{"compound": "InGe2SbS5", "system": "2D sheet", "method": "DFT-PBE", "avg. NN distance rNN [Å]": 2.665, "thickness between the outermost atoms [Å]": 12.53, "lattice constant a [Å]": 3.873, "avg. NN distance at the In site (6 neighbors) [Å]": 2.710}
{"compound": "CuMn2InTe4", "space_group": "I-42m, #121", "method": "PBEsol+U", "magnetic moment per atom [μB per atom]": 0.00}
{"compound": "InGaO3", "space_group": "R3c, #161", "method": "DFT-PBE", "theoretical band-gap energy [eV]": 1.45, "expt.": "InGaO3 (β-Ga2O3 type, C2/m): band gap 3.3 eV (approximate)"}
{"compound": "YScAl2N4", "space_group": "Pmm2, #25", "method": "DFT-PBE", "theoretical band-gap energy [eV]": 0.80}
{"compound": "LaIr3GeSi", "space_group": "P6_3/mmc, #194", "method": "PET-OMat-S (machine-learned potential)", "Hill-averaged shear modulus GH [GPa]": 97.20, "VRH-averaged elastic modulus E [GPa]": 247.9, "highest Γ-point phonon frequency of the simulation cell [1/cm]": 407.9, "relative energy vs. P-6m2 ordering [meV per atom]": 7.253}
{"compound": "titanium(I) fluoride (TiF)", "space_group": "P4_2/mmc, #131", "system": "at p = 10 GPa", "method": "DFT-PBE", "electronic density of states near the Fermi level (within about 0.2 eV) [states/eV per atom]": 0.992, "mean Fermi velocity ⟨vF⟩ [10⁵ m/s]": 2.649}
{"compound": "ordered CoGe0.4Si0.6", "space_group": "P4/mmm, #123", "system": "biaxial ε∥ = +0.75%, (001) plane", "method": "SevenNet-0 (machine-learned potential)", "strain energy [meV per atom]": 0.850, "avg. in-plane stress (+ = tension) [GPa]": 1.605}
{"compound": "PbZnSe2", "space_group": "R-3m, #166", "method": "DFT (LDA)", "remark": "doubtful: it includes the strain energy of another functional's geometry", "formation energy [eV per atom]": -0.39}
{"compound": "AlGa2P2As", "space_group": "I-4m2", "method": "PET-OMAD-S (machine-learned potential)", "remark": "without LO-TO splitting", "highest phonon wavenumber at q = 0 (without LO–TO splitting) [1/cm]": 427}
{"compound": "Hg6SeTe5", "space_group": "P-3m1, #164", "method": "PET-MAD-S 1.6 (machine-learned potential)", "volume per atom [Å³ per atom]": 27.6}
{"compound": "LuYOsMg", "space_group": "F-43m, #216", "method": "DFT-r2SCAN", "volume per atom [Å³ per atom]": 21.3}
{"compound": "ordered SnTe1.5S0.5", "space_group": "R-3m, #166", "method": "DFT-r2SCAN", "volume per atom [Å³ per atom]": 31.6}
{"compound": "Co2HfSi2", "space_group": "I4/mmm, #139", "system": "biaxial ε∥ = +1.2%, (001) plane", "method": "LDA (VWN)", "electronic density of states near the Fermi level (within about 0.2 eV) [states/eV per atom]": 0.569}
{"compound": "Sr2ZrCN4", "space_group": "C2/m", "method": "PET-MAD-S 1.6 (machine-learned potential)", "remark": "without LO-TO splitting", "highest phonon wavenumber at q = 0 (without LO–TO splitting) [1/cm]": 695}
{"compound": "rutile niobium(IV) oxide", "method": "revPBE", "electronic density of states near the Fermi level (within about 0.2 eV) [states/eV per atom]": 0.512}
{"compound": "Sr2MoO4", "space_group": "I4/mmm, #139", "system": "lattice parameters set to Sr2VO4 values", "method": "revPBE", "electronic density of states near the Fermi level (within about 0.2 eV) [states/eV per atom]": 0.305}
{"compound": "HgMg2STe2", "space_group": "P3m1, #156", "method": "PET-OMat-S (machine-learned potential)", "Hill-averaged shear modulus GH [GPa]": 14.36, "VRH-averaged elastic modulus E [GPa]": 38.31, "c11 [GPa]": 60.55, "c12 [GPa]": 28.64, "c13 [GPa]": 25.55, "c33 [GPa]": 65.98}
{"compound": "ordered LiGaS0.5Se1.5", "space_group": "P3m1, #156", "method": "PBE+D3(BJ)", "electronic density of states near the Fermi level (within about 0.2 eV) [states/eV per atom]": 0.123}
{"compound": "MgB2I8", "space_group": "P-3m1, #164", "method": "PBE+D3(BJ)", "theoretical band-gap energy [eV]": 0.81}
{"compound": "silicon dioxide (SiO2)", "space_group": "P6_222, #180", "system": "biaxial ε∥ = +2%, (10-10) plane", "method": "HSE06@PBE", "theoretical band-gap energy [eV]": 7.38, "expt.": "unstrained SiO2 (quartz, P3121): band gap 9.0 eV (approximate)"}
{"compound": "C15 YFe2", "space_group": "Fd-3m", "system": "-3% biaxial strain in the (111) plane", "method": "DFT-PBE", "magnetic moment per atom [μB per atom]": 1.00, "expt.": "unstrained YFe2 (Fd-3m): saturation moment per atom 0.967 μB (0 K)"}
{"compound": "ordered Hf0.5Ti0.5O2", "space_group": "P-4m2, #115", "system": "lattice parameters set to HfZrO4 values", "method": "GW (G0W0 from PBE)", "theoretical band-gap energy [eV]": 3.49, "expt.": "Hf0.5Ti0.5O2 (orthorhombic, Pbcn): optical gap 3.42 eV (film, annealed, indirect allowed transition, XPS Hf:Ti 0.38:0.62, optical absorption)"}
{"compound": "ZrTa2C3", "space_group": "P-3m1, #164", "system": "under biaxial strain of +3.6% in the (0001) plane, other dimensions fixed", "method": "DFT-r2SCAN", "electronic density of states near the Fermi level (within about 0.4 eV) [states/eV per atom]": 0.276, "strain energy [meV per atom]": 61.72, "avg. in-plane stress (+ = tension) [GPa]": 21.91}
{"compound": "ordered MoS1.5Se0.5", "space_group": "P3m1, #156", "system": "applied [11-20]–[0001] shear of +2.4%", "method": "PBE+D3(BJ)", "hole effective mass mh* harmonically averaged over directions [m_e]": 0.784, "strain energy [meV per atom]": 0.686, "τ [GPa]": 0.502}
{"compound": "CuAl5", "space_group": "P4/mmm, #123", "method": "DFT-PBE", "crystal density [g/cm3]": 3.535, "avg. NN distance rNN [Å]": 2.733, "lattice constant a [Å]": 2.853, "lattice parameter c [Å]": 11.46, "avg. NN distance at the Cu site (12 neighbors) [Å]": 2.700}
{"compound": "Nb5MoC3N3", "space_group": "P3m1, #156", "system": "under biaxial strain of +1.5% in the (0001) plane, other dimensions fixed", "method": "DFT-r2SCAN", "theoretical band-gap energy [eV]": 0.00}
{"compound": "AlWN2", "space_group": "Imm2, #44", "system": "lattice parameters set to VWN2 values", "method": "DFT-PBE", "electronic density of states near the Fermi level (within about 0.2 eV) [states/eV per atom]": 0.336, "mean Fermi velocity ⟨vF⟩ [10⁵ m/s]": 3.659}
{"compound": "KF", "space_group": "Fm-3m", "system": "+1.6% biaxial strain in the (001) plane", "method": "DFT (LDA)", "remark": "without LO-TO splitting", "highest phonon wavenumber at q = 0 (without LO–TO splitting) [1/cm]": 226, "expt.": "unstrained KF (Fm-3m): highest zone-centre phonon 185.8 cm⁻¹"}
{"compound": "zirconium orthogermanate (ZrGeO4)", "space_group": "P-4m2, #115", "method": "revPBE", "theoretical lowest direct band-gap energy E_dir [eV]": 0.979}
{"compound": "Cd2Bi", "space_group": "P6/mmm", "method": "MACE-MPA-0 (machine-learned potential)", "remark": "doubtful: it relaxed to a cell whose proportions differ from the given one's by over 8%", "volume per atom [Å³ per atom]": 26.9}
{"compound": "PdCoOSe", "space_group": "R3m, #160", "method": "PET-MAD-S 1.6 (machine-learned potential)", "volume per atom [Å³ per atom]": 13.8}
{"compound": "BaNi2P2O8", "space_group": "R-3, #148", "method": "PBE+U", "volume per atom [Å³ per atom]": 12.3, "expt.": "volume 11.91 Å³/atom (diffraction)"}